Calculated properties

Q: What does r2SCAN give for the (11-20) surface of Cs4CdAsP [R3m] (9.3 Å film)?
A: The surface formation energy is 0.24 J m-2.

Task: estimate the LDA result for a neutral O-site vacancy (V_O) (next to 2 Hf and 1 Zr) in monoclinic ordered Hf0.5Zr0.5O2 [P21/c] (36-atom cell, from the pure elements).
Answer: defect formation energy 7.53 eV

Task: estimate the PBE result for a neutral Te-on-S antisite (Te_S) (site 2 of 6) in trigonal HgZn7S6Te2 [P3m1] (48-atom cell).
Answer: calculated width of the largest electronic gap close to EF 0.463 eV and calculated E_LUMO − E_HOMO 0.463 eV

In the lab, Sb2Se3 (orthorhombic, Pbnm setting, Pnma) shows an ionisation energy of 5.13 eV ((100) face, XPS valence band edge and secondary electron cut-off).
Q: What does PBEsol+D3(BJ) give for a sheet of orthorhombic Sb2Se3 [Pnma] (2 layers)?
A: The ionization potential (IP) is 5.07 eV.

Q: What does r2SCAN give for a neutral Ti vacancy (site 1 of 3) in WTi7N8 [P-3m1] (32-atom cell)?
A: The average nearest-neighbor outward relaxation at the defect site is 0.081 Å and the displacement d_max of the most displaced host atom is 0.240 Å.

Q: What does SevenNet-l3i5 (machine-learned potential) give for P substituting for Te (next to 3 Sb) in GeSb2Se2Te2 [R3m] (1 in 8) (remark: doubtful: it includes the strain energy of another functional's geometry)?
A: The energy of substitution is 0.49 eV.

Task: estimate the r2SCAN result for a neutral Mo-site vacancy (V_Mo) (site 1 of 3) in trigonal tantalum tungsten molybdenum phosphide (TaWMo3P5) [P3m1] (30-atom cell).
Answer: electronic density of states near the Fermi level (within about 0.4 eV) 0.342 states/eV per atom

Task: estimate the PBEsol result for tetragonal lanthanum manganese ruthenium silicide (LaMnRuSi2) [I-4m2].
Answer: ΔEf -0.73 eV atom⁻¹